[PET-OMat-S (machine-learned potential)] orthorhombic Hf4C3O (space group Cmmm), nitrogen incorporated on the carbon sublattice (N_C) (site 1 of 2), 1 in 12: energy of substitution = -1.38 eV
[TASK] In2AsSb (space group P4/nmm), (100) surface, 8.5 Å film (remark: doubtful): average DOS within approximately ±0.2 eV of the Fermi level = 0.320 states/eV per atom
[r2SCAN] A15 Mo3Al (space group Pm-3n): length of lattice vector a = 4.949 Å [experiment: a = 4.95 Å (A15)]
[PBEsol] CsKCd2SbAs (space group P1): average DOS within approximately ±0.4 eV of the Fermi level = 0.085 states/eV per atom
[HISS+SOC] ZrTi2NiSi4 (space group Pm): average DOS within approximately ±0.4 eV of the Fermi level = 0.357 states/eV per atom
[HSE06] KAlS2 (space group C2/c): closest atom–atom distance = 2.252 Å
[r2SCAN] monoclinic Ca3Ni2Sn4 (space group C2/m), antimony incorporated on the tin sublattice (Sb_Sn) (9-fold site), 1 in 16: length of lattice vector a = 11.18 Å, unit-cell parameter b = 4.581 Å, c = 8.668 Å, average nearest-neighbor distance at the doped site = 2.536 Å, per-atom volume change ΔV/V0 = -0.031 %
[PET-OMat-S (machine-learned potential)] orthorhombic Mg4La2PtAg(010) surface (space group Amm2), 4.4 Å film: surface energy σ = 0.81 J/m2
[HSE06] Ti2Co (space group I4/mcm): calculated bandgap = 0.00 eV [experiment: Ti2Co (Fd-3m): band gap = 0 eV (a metal, no gap)]
[PBEsol] Mn5Fe (space group P1): calculated bandgap = 0.00 eV
[EAM (force field)] tetragonal TiTa2Mo3 (space group P4/mmm): volume = 16.6 Å³ per atom
[r2SCAN] Ba2Cd2Sb3 (space group C2/m), Zn substituting for Cd (site 1 of 2), 1 in 8: energy of substitution = 0.28 eV
[PBEsol] V2MnSn2Si4 (space group C2): average DOS within approximately ±0.4 eV of the Fermi level = 0.438 states/eV per atom, DOS spin polarization near EF = -26.15 %, maximum local spin moment = 1.070 μ_B
[PBEsol] Sr2CaGa2Ge2 (space group Immm), (010) surface, 6.9 Å film (remark: doubtful): average DOS within approximately ±0.2 eV of the Fermi level = 0.573 states/eV per atom
[MS1] Sc4HfTiNb2Ge4 (space group I-42m) (remark: doubtful: it includes the strain energy of another functional's geometry): ΔHf = -0.71 eV per atom
[rev-vdW-DF2] Ca2GaAl (space group Cmcm), Si substituting for Al, 1 in 8: average DOS within approximately ±0.4 eV of the Fermi level = 0.617 states/eV per atom
[LDA] rhombohedral GeSb2Te4 (space group R3m), manganese incorporated on the antimony sublattice (Mn_Sb) (site 2 of 2), 1 in 8 (remark: doubtful: the moment doesn't fit the electron count, so bands are partly filled on this k-mesh): total spin moment per cell = 4.797 μ_B, maximum local spin moment = 4.051 μ_B
[HSEsol+SOC] tetragonal BaZnTiSe4(100) surface (space group P4/nbm), 12.2 Å film: calculated bandgap = 2.58 eV
[r2SCAN] cubic Fe3Si (space group Fm-3m), nickel incorporated on the silicon sublattice (Ni_Si), 1 in 8: energy of substitution = 1.00 eV
[HISS] oxide argyrodite Li6PO5Br: calculated widest DOS gap near the Fermi level EF = 7.963 eV, calculated occupied-unoccupied gap = 7.963 eV
[HSE06] Sc2ZrGa2 (space group P4/mbm), (101) surface, 12.3 Å film (remark: doubtful: it includes the strain energy of another functional's geometry): surface energy σ = 1.47 J/m2
[HSE06] orthorhombic InCrS3 (space group Cmc2_1): calculated bandgap = 1.67 eV
[LDA] WGe2, (101) film, about 12 Å thick, with As for the outermost Ge: WF = 4.96 eV
[PBEsol] tetragonal MgPd2Ag (space group P4/mmm) (remark: doubtful: the average over energy may be far from the value at the Fermi level itself, and can even change the other way): average DOS within approximately ±0.4 eV of the Fermi level = 0.385 states/eV per atom